Crystal & Space group & Case & Method & Remark & Result & measured \\
\hline
InP & R-3m & - & PBE+D3(BJ) & - & mass per unit volume 4.703 g cm⁻³; mean distance to the closest neighbouring atom 2.391 angstrom; cell parameter a 4.145 angstrom; lattice parameter c 20.76 angstrom; average of the 4 shortest interatomic distances from the In site 2.633 angstrom & InP (cubic -43m, F-43m): density 4787 kg/m³, or 4.787 g/cm³ \\
Mg₃S₂Se & I4̄m2 & - & DFT (PBEsol) & - & mass per unit volume 2.523 g cm⁻³; mean distance to the closest neighbouring atom 2.472 angstrom; cell parameter a 4.067 angstrom; lattice parameter c 17.19 angstrom; average of the 4 shortest interatomic distances from the Mg site 2.488 angstrom & - \\
Pd₂AgLi intermetallic & Fm3̄m & - & DFT (PBEsol) & - & mass per unit volume 9.285 g cm⁻³; mean distance to the closest neighbouring atom 2.670 angstrom; cell parameter a 6.166 angstrom; average of the 8 shortest interatomic distances from the Li site 2.670 angstrom & - \\
rubidium lithium germanide Rb₃LiGe₄ & Pnma & - & DFT (PBEsol) & - & mass per unit volume 3.667 g cm⁻³; mean distance to the closest neighbouring atom 2.948 angstrom; cell parameter a 7.866 angstrom; length of lattice vector b 9.943 angstrom; lattice parameter c 12.83 angstrom; average first-shell bond length around the Rb site 3.907 angstrom & - \\
Li2GaVO4 & C2/m & - & DFT (PBEsol) & - & mass per unit volume 4.666 g cm⁻³; mean distance to the closest neighbouring atom 2.021 angstrom; cell parameter a 9.740 angstrom; length of lattice vector b 2.866 angstrom; lattice parameter c 5.131 angstrom; β (conventional cell) 99.39 deg & - \\
CdFe4P4S & I4/mmm & - & DFT (PBEsol) & - & mass per unit volume 4.766 g cm⁻³; mean distance to the closest neighbouring atom 2.174 angstrom; cell parameter a 8.709 angstrom; lattice parameter c 4.518 angstrom; average of the 5 shortest interatomic distances from the Fe site 2.300 angstrom & - \\
B2 LaMg & - & - & DFT (PBEsol) & - & mass per unit volume 4.546 g cm⁻³; mean distance to the closest neighbouring atom 3.383 angstrom; cell parameter a 3.907 angstrom; average of the 8 shortest interatomic distances from the Mg site 3.383 angstrom & a = 3.965 Å (CsCl type, 298 K) \\
indium nitride InN & Pa3̄ & - & DFT (PBEsol) & - & mass per unit volume 7.455 g cm⁻³; mean distance to the closest neighbouring atom 2.130 angstrom; cell parameter a 6.123 angstrom; average of the 4 shortest interatomic distances from the N site 2.187 angstrom & InN (wurtzite, P63mc): density 6.88 g/cm³ (300 K) \\
Ti₄In₂SiO & P3̄m1 & - & DFT (PBEsol) & - & mass per unit volume 5.990 g cm⁻³; mean distance to the closest neighbouring atom 2.442 angstrom; cell parameter a 3.228 angstrom; lattice parameter c 14.29 angstrom; average of the 6 shortest interatomic distances from the Si site 2.428 angstrom & - \\
Cu3Au-type Pt₃Ni & - & biaxially strained by +0.5% in the (001) plane & DFT (PBE) & - & mass per unit volume 18.26 g cm⁻³; mean distance to the closest neighbouring atom 2.741 angstrom; minimum first-shell coordination distance d_min of Ni 2.741 angstrom; d_max from Ni to its first coordination shell 2.756 angstrom; strain perpendicular to the (001) plane -0.604 % & - \\
Pd3Bi2S2 & C2/m & - & DFT (PBE) & - & mass per unit volume 8.717 g cm⁻³; mean distance to the closest neighbouring atom 2.489 angstrom; cell parameter a 11.96 angstrom; length of lattice vector b 8.484 angstrom; lattice parameter c 8.403 angstrom; β (conventional cell) 134.3 deg & - \\
MoPF & P6̄m2 & - & rev-vdW-DF2 & - & mass per unit volume 5.433 g cm⁻³; mean distance to the closest neighbouring atom 2.381 angstrom; cell parameter a 2.845 angstrom; lattice parameter c 12.72 angstrom; average first-shell bond length around the Mo site 2.536 angstrom & - \\
calcite-type FeBO₃ & - & - & DFT (PBEsol) & not the ground state & mass per unit volume 4.272 g cm⁻³; mean distance to the closest neighbouring atom 1.512 angstrom; cell parameter a 4.635 angstrom; average of the 6 shortest interatomic distances from the Fe site 2.024 angstrom & density 4.28 g/cm³ (trigonal, 298 K, X-ray density), a = 4.626, c = 14.493 Å (rhombohedral calcite structure, single crystal) \\
rock-salt SiC & - & - & DFT (PBEsol) & - & mass per unit volume 4.048 g cm⁻³; mean distance to the closest neighbouring atom 2.018 angstrom; cell parameter a 4.037 angstrom; closest interatomic contact involving silicon 2.018 angstrom & SiC (phase not stated): density 3.21 g/cm³ (300 K) \\
Zr₃Si₃N₈ & R3 & - & r2SCAN meta-GGA & - & mass per unit volume 4.712 g cm⁻³; mean distance to the closest neighbouring atom 1.802 angstrom; cell parameter a 9.242 angstrom; lattice parameter c 6.717 angstrom; average of the 4 shortest interatomic distances from the Zr site 2.103 angstrom & - \\
barium tantalum oxide BaTa₃O₆ & R3m & - & DFT (PBEsol) & - & mass per unit volume 10.57 g cm⁻³; mean distance to the closest neighbouring atom 2.113 angstrom; cell parameter a 12.18 angstrom; lattice parameter c 2.848 angstrom; average of the 6 shortest interatomic distances from the Ta site 2.111 angstrom & - \\
indium gallium aluminum phosphide InGa₂AlP₄ & R3m & - & DFT (PBE) & - & mass per unit volume 3.786 g cm⁻³; mean distance to the closest neighbouring atom 2.402 angstrom; cell parameter a 3.971 angstrom; lattice parameter c 39.03 angstrom; average of the 4 shortest interatomic distances from the P site 2.436 angstrom & - \\
TiNbRu₂ intermetallic & P4/mmm & - & DFT (PBEsol) & - & mass per unit volume 9.653 g cm⁻³; mean distance to the closest neighbouring atom 2.652 angstrom; cell parameter a 3.053 angstrom; lattice parameter c 6.328 angstrom; average of the 14 shortest interatomic distances from the Nb site 2.883 angstrom & - \\
LiPO₂ & P4mm & - & rev-vdW-DF2 & - & mass per unit volume 2.620 g cm⁻³; mean distance to the closest neighbouring atom 1.841 angstrom; cell parameter a 3.385 angstrom; lattice parameter c 3.868 angstrom; average of the 4 shortest interatomic distances from the P site 1.820 angstrom & - \\
Ge₄Te₃Se & Pm3̄m & - & DFT (PBEsol) & - & mass per unit volume 6.313 g cm⁻³; mean distance to the closest neighbouring atom 2.914 angstrom; cell parameter a 5.827 angstrom; average of the 6 shortest interatomic distances from the Ge site 2.914 angstrom & - \\
TaW₃ intermetallic & Pm3̄n & biaxially strained by -1% in the (110) plane & DFT (PBEsol) & - & mass per unit volume 18.67 g cm⁻³; mean distance to the closest neighbouring atom 2.606 angstrom; minimum first-shell coordination distance d_min of W 2.517 angstrom; d_max from W to its first coordination shell 3.133 angstrom; strain perpendicular to the (110) plane 1.055 % & - \\
rutile ZnF₂ & P4₂/mnm & - & DFT (PBEsol) & - & mass per unit volume 4.907 g cm⁻³; mean distance to the closest neighbouring atom 2.028 angstrom; cell parameter a 4.721 angstrom; lattice parameter c 3.138 angstrom; average of the 6 shortest interatomic distances from the Zn site 2.039 angstrom & density 4.9 g/cm³ (tetragonal), a = 4.715, c = 3.131 Å \\
Ge2PbC3 & P3m1 & - & r2SCAN meta-GGA & - & mass per unit volume 7.454 g cm⁻³; mean distance to the closest neighbouring atom 1.907 angstrom; cell parameter a 3.395 angstrom; lattice parameter c 8.672 angstrom; average of the 4 shortest interatomic distances from the Pb site 2.240 angstrom & - \\
Li₃In intermetallic & Fm3̄m & uniaxial [110] strain of -3% & DFT (PBE) & - & mass per unit volume 3.098 g cm⁻³; mean distance to the closest neighbouring atom 2.850 angstrom; minimum first-shell coordination distance d_min of In 2.858 angstrom; d_max from In to its first coordination shell 2.884 angstrom; mean transverse strain ε_trans 1.096 % & - \\
hafnium tin oxide Hf₃SnO₈ & Cmmm & - & DFT (PBEsol) & - & mass per unit volume 10.15 g cm⁻³; mean distance to the closest neighbouring atom 2.174 angstrom; cell parameter a 7.173 angstrom; length of lattice vector b 10.08 angstrom; lattice parameter c 3.539 angstrom; average of the 8 shortest interatomic distances from the Sn site 2.188 angstrom & - \\
magnesium nickel oxide MgNiO₂ & R3̄m & - & DFT (PBE) & - & mass per unit volume 5.057 g cm⁻³; mean distance to the closest neighbouring atom 2.110 angstrom & - \\
SnGeTe₂ & C2/m & atomic ordering with R3̄m symmetry & DFT (PBEsol) & - & mass per unit volume 6.537 g cm⁻³; mean distance to the closest neighbouring atom 3.013 angstrom & - \\
MgCr2O4 & Fd-3m & - & DFT (PBEsol) & not the ground state & mass per unit volume 4.420 g cm⁻³; mean distance to the closest neighbouring atom 1.979 angstrom; cell parameter a 8.330 angstrom; average of the 6 shortest interatomic distances from the Cr site 1.988 angstrom & density 4.39 g/cm³ (magnesiochromite (spinel)), a = 8.31 Å (spinel structure) \\
iron cobalt oxide FeCoO₃ & R3̄ & - & DFT (PBE) & - & mass per unit volume 5.743 g cm⁻³; mean distance to the closest neighbouring atom 1.918 angstrom; cell parameter a 4.902 angstrom; lattice parameter c 13.57 angstrom; average of the 6 shortest interatomic distances from the Co site 1.919 angstrom & - \\
potassium titanium tantalum oxide KTi₂TaO₆ & P4mm & - & DFT (PBE) & not the ground state & mass per unit volume 4.782 g cm⁻³; mean distance to the closest neighbouring atom 1.995 angstrom; cell parameter a 3.820 angstrom; lattice parameter c 9.799 angstrom; average first-shell bond length around the Ti site 2.000 angstrom & - \\
LiSnNO & Pca21 & - & DFT (PBEsol) & - & mass per unit volume 4.992 g cm⁻³; mean distance to the closest neighbouring atom 1.975 angstrom; cell parameter a 5.766 angstrom; length of lattice vector b 6.727 angstrom; lattice parameter c 5.340 angstrom; average of the 4 shortest interatomic distances from the Sn site 2.042 angstrom & - \\
ZrIn3N4 & Pm-3m & - & DFT (PBEsol) & - & mass per unit volume 8.030 g cm⁻³; mean distance to the closest neighbouring atom 2.334 angstrom; cell parameter a 4.667 angstrom; average of the 6 shortest interatomic distances from the In site 2.334 angstrom & - \\